Simulation summary

indium aluminum arsenide In5AlAs6 in P3m1, #156 / N12 (remark: without LO-TO splitting) / highest zone-center phonon: 363 cm⁻¹
BiBa4Te2Br in I4/mmm, #139, cell parameters taken from Sr4BiTe2Br / HSEsol / computed band gap: 0.4 eV
Ga2AlP2As in I-4m2 / LDA / transverse speed of sound in a polycrystal: 3.451 km/s / elastic Debye temperature: 415.5 K
Ga2O3 in R-3 / PBEsol / volume: 10 Å³ per atom; vs measured: Ga2O3 (C2/m): volume 10.44 Å³/atom (273 K, diffraction)
NbRu3RhAl3 intermetallic in Amm2, #38 / OFR2 / density of states within about 0.2 eV of the Fermi level: 0.315 states/eV per atom
Sc2Pt2Zn intermetallic in C2/m, #12 / HSE06 / density of states within about 0.4 eV of the Fermi level: 0.464 states/eV per atom / highest zone-centre vibration of the computed cell: 270.3 cm⁻¹
Ba2In2O5 in Ima2, +2.4% uniaxial strain along [100], other dimensions held / r2SCAN (remark: without LO-TO splitting) / highest zone-center phonon: 634 cm⁻¹
Ag2AlGaS4 in I-4 / r2SCAN (remark: without LO-TO splitting) / highest zone-center phonon: 433 cm⁻¹
Ba2Au3Ga intermetallic in Pmm2, #25 / BEEF-vdW / formation energy: -0.7 eV per atom
Mo2RhCo intermetallic in Pmmm, #47 / PET-OMat-S (machine-learned potential) (remark: without LO-TO splitting) / highest zone-center phonon: 231 cm⁻¹
tellurium (Te) in P3_121, #152, at a pressure of 1 GPa / r2SCAN / elastic constant C33: 74.24 GPa / elastic constant C44: 33.28 GPa / Poisson's ratio (Hill average): 0.234 / longitudinal speed of sound in a polycrystal: 2.749 km/s / transverse speed of sound in a polycrystal: 1.621 km/s / elastic Debye temperature: 164.9 K; vs measured: Te (P3121) at ambient pressure: C44 31.8 GPa (single crystal); Te (P3221) at ambient pressure: transverse speed of sound 1.41 km/s (polycrystal, 98% dense, ultrasonic pulse-echo); Te (hexagonal, P3121) at ambient pressure: Poisson's ratio 0.33, longitudinal speed of sound 2610 m/s (293 K); Te (trigonal, P3121) at ambient pressure: C33 72.2 GPa (single crystal), Debye temperature 153 K
lithium bismuth hydride LiBiH6 in P312, #149 / HSE06 / bulk modulus: 17 GPa